| crystal | symmetry | case | measured | method | remark | result |
|---|---|---|---|---|---|---|
| Fe2Co2PtNi | P4mm | +1.2% biaxial strain in the (001) plane | - | EAM (force field) | - | volume 11.6 Å³ per atom |
| yttrium orthoscandate | P2/m, monoclinic | - | YScO3 (amorphous): band gap = 6.0 eV (film) | DFT (LDA) | - | calculated band gap 3.39 eV |
| MgCoMo2O8 | C2/m | - | - | DFT-r2SCAN | - | magnetic moment 0.25 μB per atom |
| KF | Fm-3m | - | volume = 19.11 Å³/atom (diffraction) | PBEsol+D3(BJ) | - | volume 17.8 Å³ per atom |
| BiSbSe3 | - | 2D slab | - | vdW-DF-cx | doubtful | ionization energy 5.73 eV |
| In3GaTe2Se2 | - | 2D slab, uniaxially strained in-plane by -1%, normal to a shortest lattice vector | - | SCAN | - | calculated smallest direct gap 1.575 eV |
| Pb3ZrTi2O9 | Pmm2, orthorhombic | (010) biaxial strain, ε = -4.5% | - | DFT-PBEsol | - | energy relative to the unstrained cell 38.24 meV/atom; mean in-plane stress, positive in tension -11.15 GPa |
| NbTi3Ge4 | Pmmm, orthorhombic | sheared by +4.5% between the [100] and [001] axes | - | DFT-PBE | - | density of states within about 0.2 eV of the Fermi level 0.572 states/eV per atom |
| L12 Ni3Fe | Pm-3m, cubic | - | - | PET-OMat-S (machine-learned potential) | - | energy relative to the P2/m structure -45.65 meV/atom |
| SnZnS2 | P-4m2, tetragonal | - | - | DFT-PBEsol | - | formation energy -0.40 eV per atom |
| HfTiO4 | Pmmm | - | HfTiO4 (orthorhombic, Pbcn): optical gap = 3.42 eV (film, annealed, indirect allowed transition, XPS Hf:Ti 0.38:0.62, optical absorption) | r2SCANh | - | calculated band gap 3.12 eV |
| anatase titanium(IV) oxide | - | (100) biaxial strain, ε = -2% | unstrained TiO2 (I41/amd): volume = 11.37 Å³/atom (298 K, diffraction) | DFT-PBEsol | - | volume 11.1 Å³ per atom |